First-principles data

Task: estimate the rev-vdW-DF2 result for PbSnI6 [R3].
Answer: CBM effective mass 0.89 m_0

Task: estimate the LDA+U result for a 2D sheet of SnCuO2 [P4mm] (2-layer) (remark: doubtful).
Answer: near-Fermi-level density of states (DOS, window half-width ≈ 0.2 eV) 0.376 states/eV per atom

Task: estimate the SevenNet-l3i5 (machine-learned potential) result for the (100) facet of IrCo4 [C2/m] (slab thickness = 3.6 Å).
Answer: E_surf 2.39 J m⁻²

Task: estimate the DFT-PBE result for a (010) film of CaMgSi (about 9 Å thick).
Answer: calculated energy gap 0.31 eV

Task: estimate the DFT-r2SCAN result for the (101) facet of Bi2O2Te [I4/mmm] (slab thickness = 7.6 Å).
Answer: E_surf 0.43 J m⁻²

Q: What does HSE06@PBE give for the (10-10) facet of Li2HCl [R-3m] (slab thickness = 4.8 Å)?
A: The calculated energy gap is 4.50 eV.

Task: estimate the DFT-HSE06 result for Hf5SiN8 [F-43m].
Answer: calculated largest energy gap near the Fermi level 2.109 eV and calculated electronic gap between occupied and empty levels 2.109 eV

Task: estimate the rSCAN result for a slab cut parallel to the (110) plane of AlN (t ≈ 11 Å, outermost Al atoms replaced with Sc).
Answer: calculated minimum vertical band gap 1.974 eV

Task: estimate the RPBE result for the (110) facet of L21 Ni2MnSn (slab thickness = 8.6 Å) (remark: doubtful: it includes the strain energy of another functional's geometry).
Answer: E_surf 1.20 J m⁻²

Q: What does DFT-PBE give for the (11-20) facet of Cu2InGaO4 [P-3m1] (slab thickness = 6.4 Å)?
A: The ionization potential (IP) is 4.91 eV.

Task: estimate the DFT-HSE06 result for the (111) facet of ceria (CeO2) [Fm-3m] (slab thickness = 6.2 Å).
Answer: calculated minimum vertical band gap 3.617 eV
In the lab, bulk CeO2 (cubic fluorite, Fm-3m) shows a smallest direct gap of 3.27 eV (powder, UV-vis absorption).

Task: estimate the DFT-PBE result for Li12Cl9I2Br [C2/m].
Answer: CBM effective mass 0.46 m_0

Task: estimate the revPBE+D3(BJ) result for I substituting for Se (2-fold site) in Sb2Se3 [Pnma] (1 in 24) (remark: doubtful: it includes the strain energy of another functional's geometry).
Answer: substitutional energy 0.29 eV

Q: What does PET-MAD-S 1.6 (machine-learned potential) give for the (001) facet of rock-salt CaSe [Fm-3m] (slab thickness = 11.8 Å)?
A: The E_surf is 0.44 J m⁻².

Q: What does PET-OMat-S (machine-learned potential) give for HfWN2 [P-6m2]?
A: The lowest optical-branch frequency at the BZ center (negative for an imaginary mode) is 126.7 1/cm.

Q: What does DFT-PBEsol give for the (10-10) surface of FePd [P63/mmc] (7.0 Å film)?
A: The total magnetic moment per atom is 1.65 μB per atom.

Q: What does DFT-HSE06 give for alpha-CuInSe2?
A: The calculated minimum vertical band gap is 0.756 eV.
When CuInSe2 (I-42d) is measured, the band gap is 1.04 eV (298 K).

Task: estimate the DFT-PBE result for a neutral gallium-on-scandium antisite (Ga(Sc)) in ScInGa2Se6 [P-3m1] (40-atom supercell).
Answer: near-Fermi-level density of states (DOS, window half-width ≈ 0.4 eV) 0.283 states/eV per atom

Q: What does r²SCAN+D3(BJ) give for a zinc-for-indium substitution (Zn(In)) (site 4 of 8) in In8TeSSe6 [Cm] (with 6.25% zinc)?
A: The a-axis lattice constant is 33.94 Å, the lattice parameter b is 4.048 Å, the length of lattice vector c is 7.002 Å, the avg. dopant–NN distance (4 neighbors) is 2.515 Å and the atomic volume change ΔΩ/Ω0 is -1.973 %.

Task: estimate the DFT-PBEsol result for La2ZnTiO6 [R-3].
Answer: a-axis lattice constant 5.605 Å and length of lattice vector c 13.34 Å

Q: What does DFT-PBE give for a neutral native carbon interstitial (C(i)) in 211 MAX phase Nb2AlC (32-atom supercell)?
A: The largest displacement of a host atom is 0.178 Å.

Q: What does bond-order (force field) give for hexagonal CdTe?
A: The cell volume per atom is 34.1 Å³/atom.
Experimentally, CdTe (F-43m) has a volume of 34.01 Å³/atom (diffraction).

Task: estimate the DFT-r2SCAN result for a neutral indium-on-arsenic antisite (In(As)) in InAlAsSb [R3m] (28-site supercell, all Δμ = 0 relative to the elemental phases).
Answer: defect formation energy 1.14 eV

Q: What does DFT-HSE06 give for the (010) facet of ordered Zr0.5Ti0.5O2 [P2_12_12] (slab thickness = 10.3 Å)?
A: The electron affinity is 3.30 eV.

Task: estimate the DFT (LDA) result for neutral copper at an interstitial site (Cu(i)) in TaMoSe4 [P-6m2] (24-atom supercell) (remark: doubtful).
Answer: near-Fermi-level density of states (DOS, window half-width ≈ 0.4 eV) 0.281 states/eV per atom

Q: What does PBE+D4 give for the (001) facet of Hg3O2Cl2 [P2_1/c] (slab thickness = 6.4 Å) (remark: doubtful: the cells may differ in a second way, such as a distortion that only some of them made, so their differences needn't come from the stated change)?
A: The calculated minimum vertical band gap is 2.249 eV.

Task: estimate the DFT-PBEsol result for luzonite-type In0.25Ga0.75N.
Answer: calculated energy gap 0.98 eV
As measured, In0.25Ga0.75N (alloy, wurtzite, P63mc) has a band gap of 2.71 eV (film, spectroscopic ellipsometry).

Task: estimate the DFT-PBEsol result for an indium-for-germanium substitution (In(Ge)) in MnGeO3 ilmenite (1 out of 8).
Answer: total spin magnetic moment of the cell 1 μ_B and maximum local spin moment 4.275 μ_B

Task: estimate the PET-OMat-S (machine-learned potential) result for Ni2AuAg [C2/m].
Answer: formation enthalpy 0.21 eV/atom

Task: estimate the DFT-r2SCAN result for a neutral carbon-site vacancy (v(C)) (site 2 of 6) in Ti2Ta2NbVC6 [Amm2] (24-atom supercell).
Answer: mean outward NN displacement Δr around the defect 0.109 Å and largest displacement of a host atom 0.155 Å

Q: What does DFT-PBE give for Na4SiGeS4O2 [Cm]?
A: The mean shortest distance from O to any other atom is 1.696 Å and the mean shortest distance from S to any other atom is 2.140 Å.

Task: estimate the DFT-PBEsol result for Sr substituting for Sc (site 2 of 2) in Sc3Al2N5 [C2/m] (1 in 9).
Answer: substitutional energy 5.71 eV